Computed values

Re1 V7 (I4/mmm)
functional: HISS
volume per atom: 13 Å³/atom

Cd1 Te4 Zn3 (P-43m)
functional: HSE06
volume per atom: 31 Å³/atom

K1 Sb1 Te2 (R3m)
functional: PBEsol
volume per atom: 35 Å³/atom

Ag2MgGeS2Te2 (Fmm2)
functional: BEEF-vdW
volume per atom: 28 Å³/atom

Cu5 Si1 (P-62m), -2% uniaxial strain along [11-20]
functional: HSE06
volume per atom: 12 Å³/atom

Ag3 Cu2 V1 (P4/mmm)
functional: PET-MAD-S 1.6 (machine-learned potential)
remark: not the ground state
volume per atom: 15 Å³/atom

Au2 Sn1 Sr1 Zn1 (I-4m2)
functional: PBEsol
volume per atom: 23 Å³/atom

WGe2 (P6222)
functional: r2SCAN
volume per atom: 15 Å³/atom

Au1 C2 Rb1 (P4/mmm)
functional: PBEsol+D3(BJ)
volume per atom: 25 Å³/atom

In1 V2 (I4/mmm)
functional: MS-PBEl
volume per atom: 16 Å³/atom

In1 Ru3 Ta2 (P4/mmm)
functional: HSE06
volume per atom: 16 Å³/atom

C1 Hf3 N3 Zr1 (Pmm2)
functional: optB88-vdW
volume per atom: 12 Å³/atom

Al1 As3 Ga3 N1 (Pmm2)
functional: PBEsol
volume per atom: 19 Å³/atom

Cu1 Si1 Sr2 (Amm2)
functional: rev-vdW-DF2
volume per atom: 28 Å³/atom

Hf3 Ti1 (P4/mmm)
functional: PBEsol
volume per atom: 20 Å³/atom

α-cristobalite SiO2
functional: PET-OMat-S (machine-learned potential)
volume per atom: 15 Å³/atom
experimental value: volume = 14.11 Å³/atom (10 K, diffraction)